| crystal | symmetry | system | theory | remark | calculated smallest direct gap [eV] | experiment |
|---|---|---|---|---|---|---|
| K3NaS2 | Fd-3m | - | HSE06@PBE | - | 2.832 | - |
| Zn4GeSi3P8 | P-4 | - | HSE06@PBE | - | 1.964 | - |
| SnSi5 | P3m1 | +3.6% shear strain between [0001] and [11-20] | HSE06 | - | 1.027 | - |
| SrCaNF | R3m | - | PBEsol | - | 1.850 | - |
| antifluorite K2Se | - | +1.5% (001) biaxial strain | GW (G0W0 from PBE) | - | 3.873 | - |
| W2MoS5Se | - | sheet, -1% uniaxial strain along a shortest lattice vector | HSE06@PBE | - | 2.346 | - |
| wurtzite ZnS | P63mc | -2.4% (0001) biaxial strain | GW (G0W0 from LDA) | - | 3.450 | unstrained ZnS (2H, P63mc): band gap = 3.91 eV (2 K, gap at Gamma) |
| Ga4InAlAs6 | Cm | (001)-plane biaxial strain: +3.6%, cell clamped out of plane | PBE0@PBE | doubtful: a single step from semilocal orbitals may not be sound here | 0.522 | - |
| CdZnF4 | Cmmm | - | PBE+U | - | 2.990 | - |
| gamma-AlLiO2 | - | - | PBE0@PBE | - | 7.205 | - |
| HfS2 | Pa-3 | - | HSE06@PBE | - | 1.652 | - |
| fluorite-type SrCl2 | Fm-3m | - | GW (G0W0 from PBE) | - | 7.896 | band gap = 7.5 eV (Cl K and L2) |
| WMoSe4 | Pmma | +3% biaxial strain in the (100) plane, other dimensions held | HSE06@PBE | - | 1.684 | unstrained WMoSe4 (alloy, P63/mmc): smallest direct gap = 1.6 eV (80 K, reflectance) |
| MoWO6 | Imma | shear strain of +3.6% between the [010] and [001] directions | r²SCAN | - | 0.481 | - |
| YCs3Br6 | Fm-3m | - | PBE0 | - | 5.952 | - |
| Y3In5N8 | Cmm2 | +2.4% biaxial strain in the (001) plane | HSE06@PBE | - | 1.716 | - |